{"formula": "CoKIO₆", "sg": "No. 74", "xc": "r²SCAN+U", "V/N [Å³ per atom]": 13.0}
{"formula": "CuI", "sg": "No. 12", "xc": "vdW-DF-cx", "enthalpy of formation [eV atom⁻¹]": -0.05, "lab value": "CuI (marshite, F-43m): formation enthalpy = -67.8 kJ/mol (298 K)"}
{"formula": "CdBaCl₄", "sg": "No. 88", "xc": "HSE06", "calculated E_gap [eV]": 5.51}
{"formula": "HfNa₃F₇", "sg": "No. 8", "xc": "HSE06", "net spin moment [Bohr magnetons per atom]": 0.00}
{"formula": "LiAs₅O₁₂", "sg": "No. 8", "xc": "r²SCANh", "enthalpy of formation [eV atom⁻¹]": -1.32}
{"formula": "B2 PdSc", "xc": "PBE", "V/N [Å³ per atom]": 18.2, "lab value": "volume = 17.69 Å³/atom (diffraction)"}
{"formula": "Sn₄MgCs₂", "sg": "No. 216", "xc": "r2SCAN", "V/N [Å³ per atom]": 41.8}
{"formula": "LiGaSe2", "sg": "R32", "xc": "PBE", "calculated smallest valence-to-conduction band separation at the same k-point [eV]": 0.99, "lab value": "LiGaSe2 (Pna21): band gap = 3.34 eV (single crystal, 298 K)"}
{"formula": "SnGdCaLi", "sg": "No. 216", "xc": "r2SCAN", "V/N [Å³ per atom]": 26.6}
{"formula": "Tl3Cu2Br5", "sg": "R32", "xc": "r²SCAN+rVV10", "calculated E_gap [eV]": 0.96}
{"formula": "BiCsF₆", "sg": "No. 225", "xc": "HSE06", "calculated E_gap [eV]": 5.77}
{"formula": "Co21Os2B6", "sg": "Fm-3m", "xc": "r2SCAN", "V/N [Å³ per atom]": 9.7}